DFT results

crystal; symmetry; system; functional; remark; mean atomic volume [Å³ per atom]; observed
CdSiN2; R3m, No. 160; -; DFT (PBE); -; 12.5; -
Ti4Al2CN; P-3m1; -; DFT (r2SCAN); -; 13.5; -
Ga6N3P2As; P3m1; -; DFT (r2SCAN); -; 16.0; -
ordered Si0.625Ge0.375; P-43m, No. 215; -; SevenNet-0 (machine-learned potential); -; 21.5; -
t-selenium; -; -; r2SCAN+D3(BJ); -; 26.8; volume 27.26 Å³/atom (diffraction)
ZnCd2Te3; Imm2, No. 44; [001] axis strained uniaxially by +1.5%; DFT (r2SCAN); -; 33.0; -
Fe3Ti; P4/mmm, No. 123; -; PET-OMat-S (machine-learned potential); -; 12.2; -
InAlPBi; R3m, No. 160; biaxial ε_∥ = -3%, (0001) plane; MACE-MPA-0 (machine-learned potential); -; 28.6; -
HfSiC2; P3m1, No. 156; P3m1-ordered, unlike-pair fraction 25%; DFT (PBEsol); -; 13.0; -
ordered Mg0.4Zn0.6O; Imm2, No. 44; biaxial ε_∥ = +3.6%, (010) plane; MACE-MPA-0 (machine-learned potential); -; 12.9; -
VTaN2; Imm2, No. 44; [010] axis strained uniaxially by -4.5%; DFT (PBEsol); -; 9.4; -
Cu4Nb2TiTa; P4mm, No. 99; at 8 GPa; vdW-DF2; -; 15.2; -
CuAg3Cl2Br2; R-3m, No. 166; at 3 GPa; DFT-LDA; -; 18.5; -
AlCuNb2; Pmmm, No. 47; -; DFT (PBEsol); -; 15.4; -
LiSbO2; P4mm, No. 99; -; vdW-DF-cx; doubtful: it relaxed to a cell whose proportions differ from the given one's by over 8%; 14.1; -
ordered Hf0.5Zr0.5O2; P-4m2, No. 115; biaxial ε_∥ = -1.5%, (001) plane; DFT (PBE); -; 11.0; -
Ti2LiO4 spinel; -; biaxial ε_∥ = +4.5%, (001) plane; DFT (PBEsol); -; 10.9; unstrained Ti2LiO4 (Fd-3m): volume 10.55 Å³/atom (diffraction)
ordered In0.75Ga0.25Te0.5Se0.5; P3m1, No. 156; biaxial ε_∥ = +1.5%, (0001) plane; PET-OMAD-S+D3(BJ) (machine-learned potential); -; 29.3; -
ordered Ge0.125Si0.875; R3m, No. 160; -; Tersoff (force field); -; 20.3; -
Bi6YNa; P4/mmm, No. 123; at 6 GPa; PET-OMAD-S (machine-learned potential); -; 26.5; -
Ba2ZnWO6 (barium zinc tungstate); Fm-3m, No. 225; [110] axis strained uniaxially by +2.4%; DFT (PBEsol); -; 13.4; unstrained Ba2ZnWO6 (Fm-3m): volume 13.37 Å³/atom (diffraction)
In3NPSb; P3m1; -; LAK; -; 26.1; -
Au2Nb; P6/mmm, No. 191; at 3 GPa; DFT (PBEsol); -; 16.6; Au2Nb (P6/mmm) at ambient pressure: volume 16.89 Å³/atom (diffraction)
AlF3; Pm-3m; -; PET-MAD-S 1.6 (machine-learned potential); -; 11.7; AlF3 (R-3c): volume 10.90 Å³/atom (diffraction)
Ge2SiC; P3m1, No. 156; at 1 GPa; DFT-LDA; -; 15.3; -
BiLiCs2I6; P4/mmm, No. 123; -; DFT (PBEsol); -; 44.2; -
BiLiSCl2; Cmcm, No. 63; -; PBE+D3(BJ); -; 21.4; -
CsCl-type PdMg; -; [001] axis strained uniaxially by +2%; EAM (force field); -; 17.9; unstrained PdMg (Pm-3m): volume 15.19 Å³/atom (diffraction)
ordered InP0.25As0.75; Pm, No. 6; -; GFN1-xTB (tight binding); -; 27.6; -
MoHfTi2C4; C2/m, No. 12; -; DFT (PBEsol); -; 10.5; -
VNa4TeO6; P-1, No. 2; -; PBE+U; -; 12.3; -
HgI (mercurous iodide); P6_3mc, No. 186; -; rev-vdW-DF2; -; 39.2; HgI (I4/mmm): volume 34.92 Å³/atom (150 K, diffraction)